DFT results

formula & symmetry & functional & result & measured \\
\hline
magnesium imide (MgNH) & P4/nmm & r2SCAN & CBM effective mass 0.31 m_0 & - \\
WLi4O5 & I4 & r2SCAN & atomic volume 8.8 Å³ per atom & - \\
alpha-cesium antimony chloride & P-3m1 & r2SCAN+rVV10 & atomic volume 32.1 Å³ per atom & Cs3Sb2Cl9 (P321): volume 33.68 Å³/atom (diffraction) \\
TiCu3TlSe4 & P-43m & r2SCAN+rVV10 & formation energy -0.51 eV per atom & - \\